Simulation summary

Crystal & Symmetry & Case & expt. & Theory & Remark & Highest Γ-point phonon frequency [cm^-1] \\
\hline
ScTlSeTe & R3m & - & - & MACE-MPA-0 (machine-learned potential) & without LO-TO splitting & 219 \\
HfO6Pb2Ti & P4/mmm, No. 123 & - & - & SevenNet-l3i5+D3(BJ) (machine-learned potential) & without LO-TO splitting & 745 \\
SSeSn & P-3m1, No. 164 & +1.5% (0001) biaxial strain, out-of-plane dimension fixed & - & PET-MAD-S 1.6+D3(BJ) (machine-learned potential) & without LO-TO splitting & 328 \\
BaO9Sr2Ti3 & P-3m1, No. 164 & - & - & MACE-MPA-0+D3(BJ) (machine-learned potential) & without LO-TO splitting & 796 \\
AlBiRh4Zr2 & R-3m, No. 166 & - & - & PET-OMAD-S (machine-learned potential) & without LO-TO splitting & 344 \\
rock-salt AgF & - & +1.2% uniaxial strain parallel to [001] & unstrained AgF (NaCl structure, Fm-3m): zone-centre TO phonon = 5.1 THz & optB88-vdW & doubtful; without LO-TO splitting & 174 \\
HgSTeZn & R3m, No. 160 & - & - & PET-OMat-S (machine-learned potential) & without LO-TO splitting & 240 \\
HfO5W & Pmn21, No. 31 & - & - & DFT (PBE) & without LO-TO splitting & 950 \\
AsCNb2 MAX phase & - & - & - & MACE-MPA-0 (machine-learned potential) & without LO-TO splitting & 506 \\
AlCu2InO4 & P2/m, No. 10 & - & - & DFT (PBEsol) & without LO-TO splitting & 702 \\
Li2BiSbS6 & R-3 & - & - & PET-OMat-S (machine-learned potential) & without LO-TO splitting & 299 \\
PbS2Zn & P3m1, No. 156 & - & - & DFT-LDA & without LO-TO splitting & 324 \\
GeSi & P3m1, No. 156 & (0001) biaxial strain, ε = +0.8% & Si0.5Ge0.5 (diamond-type random alloy, Fd-3m): highest zone-centre phonon = 490 cm⁻¹ (film, 300 K, Raman scattering) & DFT (PBEsol) & without LO-TO splitting & 469 \\
Ge2SiTi3 & P63/mmc, No. 194 & - & - & PET-OMAD-S (machine-learned potential) & without LO-TO splitting & 377 \\
trigonal Te & P3121, No. 152 & (11-20) biaxial strain, ε = +1.5% & unstrained Te (crystalline tellurium (helical chains), P3121): highest zone-centre phonon = 144 cm⁻¹ (Raman spectroscopy) & r2SCAN+D3(BJ) & without LO-TO splitting & 139 \\
NaI & Fm-3m & -4.5% uniaxial strain along [111] & NaI (Fm-3m): highest zone-centre phonon = 115 cm⁻¹ (film, far-infrared transmission) & DFT (PBE) & without LO-TO splitting & 107 \\
As4Ga3In & Amm2, No. 38 & - & - & GFN1-xTB (tight binding) & without LO-TO splitting & 235 \\
NiAs-type STi & - & (0001) biaxial strain, ε = +1.5% & - & DFT-LDA & without LO-TO splitting & 369 \\
O6PbSrTi2 & Pmm2, No. 25 & - & - & DFT (PBEsol) & without LO-TO splitting & 717 \\
Pd2Au & Immm & - & - & DFT (PBE) & without LO-TO splitting & 169 \\
CdI2-type Se2Sn & - & +3% axial strain along [1-100] at fixed cross-section & - & revPBE+D3(BJ) & without LO-TO splitting & 234 \\
SnBiSbS4 & I-4m2 & - & - & DFT-LDA & without LO-TO splitting & 227 \\
Al3InN4 & P-43m, No. 215 & under 1.5 GPa pressure & - & DFT (PBE) & without LO-TO splitting & 670 \\
rock-salt ZrN & Fm-3m & - & - & DFT (PBEsol) & without LO-TO splitting & 502 \\
InPt & Pm-3m, No. 221 & at the lattice parameters of InRh & - & DFT (PBEsol) & without LO-TO splitting & 160 \\
HgSSeZn & R3m, No. 160 & - & - & MACE-MPA-0 (machine-learned potential) & without LO-TO splitting & 272 \\
Al2Zn & P-3m1, No. 164 & - & - & DFT (PBEsol) & doubtful: the k-mesh, or the interpolation on it, may be too coarse; without LO-TO splitting & 275 \\
alpha-AlAsO4 & - & - & - & DFT (PBEsol) & without LO-TO splitting & 995 \\
SnSiO4 & P-6m2 & - & - & rigid-ion Morse (force field) & without LO-TO splitting & 1046 \\
Al2RbZn2 & I4/mmm, No. 139 & - & - & DFT-LDA & without LO-TO splitting & 247 \\
C2NbZr & R-3m, No. 166 & - & - & PET-OMAD-S (machine-learned potential) & without LO-TO splitting & 667 \\
InGaAlN3 & P3m1 & - & - & PET-OMat-S (machine-learned potential) & without LO-TO splitting & 623 \\